DFT results

Lu3RhNi2 (P4/mmm) was studied in r2SCAN+rVV10, where its average DOS within approximately ±0.2 eV of the Fermi level equals 0.532 states/eV per atom. Within mBEEF, CsRb2SbF6 (R3) is found to have a ΔEf of -2.8 eV/atom. GaAlN2 (P3m1) (+2.4% (10-10) biaxial strain) was studied in PBEsol, where its V/N equals 11 Å^3/atom. B2Cl3I3 (P-6) was studied in LDA (remark: doubtful: it relaxed to a cell whose proportions differ from the given one's by over 8%), where its elastic stiffness c13 equals 7.02 GPa, its elastic stiffness c33 equals 11.11 GPa, its elastic stiffness c44 equals 3.19 GPa and its ν (Hill average) equals 0.291. RuAl7 (P4/mmm) was studied in PBEsol, where its bulk modulus equals 112 GPa. Within LDA, InGa2AlSb2As2 (Cm) is found to have a calculated minimum direct energy gap of 0.180 eV. K4InI5 (I4/m) was studied in SCAN, where its calculated band-gap energy equals 3.1 eV. LiI (P-3m1) was studied in HSE06+D3, where its V/N equals 33 Å^3/atom. In experiments on LiI (Fm-3m), the volume is 27.00 Å³/atom (diffraction). Within PBEsol, AuPt2Zn (I-4m2) (-1% (001) biaxial strain) is found to have an average DOS within approximately ±0.2 eV of the Fermi level of 0.626 states/eV per atom, an avg. Fermi velocity vF of 4.061 10⁵ m/s, a ΔE vs. the undeformed cell of 1.481 meV atom⁻¹ and a half-trace of the in-plane stress tensor (compression negative) of -1.583 GPa. Ag2CuSbS4 (I-42m) was studied in WC, where its ΔEf equals -0.1 eV/atom. zinc-blende CdSe (F-43m) (-1.5% uniaxial strain along [110]) was studied in PBEsol (remark: without LO-TO splitting), where its highest phonon wavenumber at q = 0 (without LO–TO splitting) equals 170 cm⁻¹. In experiments on unstrained CdSe (zincblende, F-43m), the zone-centre TO phonon is 169 cm⁻¹ (300 K). Within r2SCAN+D3(BJ), CuAu-ordered InCuS2 is found to have a me* of 0.08 m₀. Experimentally, InCuS2 (I-42d) has an electron mass of 0.16 m_e. Within HLE17, Mg3NSb (Pm-3m) is found to have a calculated band-gap energy of 1.3 eV. Experimentally, Mg3NSb (Pm-3m) has a smallest direct gap of 1.3 eV (film, 295 K, optical absorption onset). SnBi4S7 (P-3m1) was studied in HSE06 (remark: doubtful: it includes the strain energy of another functional's geometry), where its ΔEf equals -0.3 eV/atom. MgTaRh2 (Fm-3m) was studied in PBEsol+DMFT, where its calculated band-gap energy equals 0.0 eV. Within PBEsol, w-BN (P63mc) (-4.5% uniaxial strain along [11-20]) is found to have a ΔE vs. the undeformed cell of 38.30 meV atom⁻¹ and a uniaxial tensile stress (negative in compression) of -47.71 GPa.